{"compound": "cubic TaTiW2", "space_group": "No. 225", "method": "r²SCAN", "volume [Å³/atom]": 16.4}
{"compound": "tetragonal SrAg2Al2", "space_group": "No. 129", "method": "PET-MAD-S 1.6 (machine-learned potential)", "bulk modulus [GPa]": 59}
{"compound": "orthorhombic Sr2ZnSb2", "space_group": "No. 36", "method": "GGA-PBEsol", "bulk modulus [GPa]": 37}
{"compound": "tetragonal UAuAs2", "space_group": "No. 129", "method": "GGA-PBEsol", "density of states within about 0.2 eV of the Fermi level [states/eV per atom]": 1.645, "spin polarisation near the Fermi level [%]": 74.85, "largest spin moment on one atom [μB]": 1.763}
{"compound": "monoclinic C2H6Cd", "space_group": "No. 14", "system": "pressure: 6 GPa", "method": "HSE06+D3(BJ)", "volume [Å³/atom]": 7.7, "lab value": "C2H6Cd (P21/c) at ambient pressure: volume = 11.16 Å³/atom (150 K, diffraction)"}
{"compound": "orthorhombic ordered Zn0.75Hg0.25S0.75Te0.125Se0.125", "space_group": "No. 44", "system": "biaxial ε∥ = -1.6%, (001) plane", "method": "HSE", "calculated band gap [eV]": 1.59}
{"compound": "hexagonal RuNi3Si2", "space_group": "No. 187", "method": "TM", "remark": "doubtful: it includes the strain energy of another functional's geometry", "formation energy [eV/atom]": -0.48}
{"compound": "orthorhombic MnZn2", "space_group": "No. 31", "method": "BEEF-vdW", "net magnetic moment [μB/atom]": 0.00}